Simulation summary

compound, space group, observed, functional, V/N [A^3/atom]
NbRh, P2/m, NbRh (P4/mmm): volume 15.38 Å³/atom (diffraction), vdW-DF3-opt2, 16